DFT results

Task: estimate the PBEsol result for CCrMn2Si in Cmcm.
Answer: cell volume per atom 10.1 Å³/atom

Q: What does r2SCAN+U give for a Mg4Mn3NiO8(100) slab in C222?
A: The surface energy γ is 0.95 J/m^2.

Q: What does r²SCAN give for Fe4GeSi3 in R3?
A: The maximum local magnetic moment is 1.67 μ_B, the saturation magnetic polarisation Js is 0.00 T, the modulus of the electron spin polarization P(EF) is 0.00 % and the lowest energy among non-FM spin configurations, referenced to FM is -10 meV per magnetic atom.

When S2Si (Ibam) is measured, the cohesive energy is 4.21 eV per atom (heats of formation). When S2Si (orthorhombic, Ibam) is measured, the density is 2.04 g/cm³.
Q: What does r2SCAN+rVV10 give for S2Si in Pna2_1 (without spin polarization)?
A: The ρ is 2.38 g/cm3 and the cohesive energy Ec is 4.38 eV/atom.

Task: estimate the evGW0 from r2SCAN result for InAl(BO3)2 in C2.
Answer: Eg^dir (evGW₀) 5.74 eV

Q: What does r²SCAN give for PaCmFe4 in P-3m1?
A: The maximum local magnetic moment is 7.15 μ_B, the saturation magnetic polarisation Js is 0.09 T, the modulus of the electron spin polarization P(EF) is 37 % and the lowest energy among non-FM spin configurations, referenced to FM is -58 meV per magnetic atom.

Q: What does r2SCAN+rVV10 give for BiOY in P-1?
A: The net magnetization is 0.00 μB per atom.

Task: estimate the r²SCAN result for MgNSc in P4/nmm.
Answer: ρ 3.05 g/cm3, formation energy with respect to competing phases 14 meV atom⁻¹, cohesive energy Ec 4.95 eV/atom and density of states at the Fermi level 0.16 per eV per atom

Q: What does PBEsol+DMFT at 600 K with a fixed double counting give for LaCo4B in P6/mmm (double counting: fixed, bands: pbesol, kelvin: 600)?
A: The magnetic-ion share of the DMFT DOS at the gap edge where that share is smaller (0 if gapless or if a wide band sets the gap) is 0.00 %.

Q: What does r²SCAN give for CaFe2N3Sc in P2/m?
A: The ρ is 4.37 g/cm3, the formation energy with respect to competing phases is 176 meV atom⁻¹, the cohesive energy Ec is 5.10 eV/atom and the density of states at the Fermi level is 0.22 per eV per atom.

As measured, GeSe (orthorhombic layered, Pnma) has an ionisation energy of 5.12 eV ((100) face, UPS).
Task: estimate the PBEsol result for a rock-salt GeSe(100) slab.
Answer: ionization potential 4.33 eV

Q: What does r²SCAN give for the (001) surface of Na4CdOF4 in I4/mmm?
A: The ionization potential is 3.82 eV.

Task: estimate the r2SCAN+U+rVV10 result for AgFeO4Se in P-1.
Answer: maximum local magnetic moment 3.99 μ_B, saturation magnetic polarisation Js 0.00 T and lowest energy among non-FM spin configurations, referenced to FM -185 meV per magnetic atom

Task: estimate the G0W0@HSE06 with spin-orbit coupling result for PoSe3Sn4 in Pm-3m (start: HSE06).
Answer: G0W0 class margin 0.15 eV

Task: estimate the r2SCAN+U+rVV10 result for Y2CoSnO6 in R3.
Answer: maximum local magnetic moment 2.60 μ_B, saturation magnetic polarisation Js 0.00 T and lowest energy among non-FM spin configurations, referenced to FM -1 meV per magnetic atom

Task: estimate the r2SCAN+rVV10 result for OS3V2 in C2/m.
Answer: cell volume per atom 17.7 Å³/atom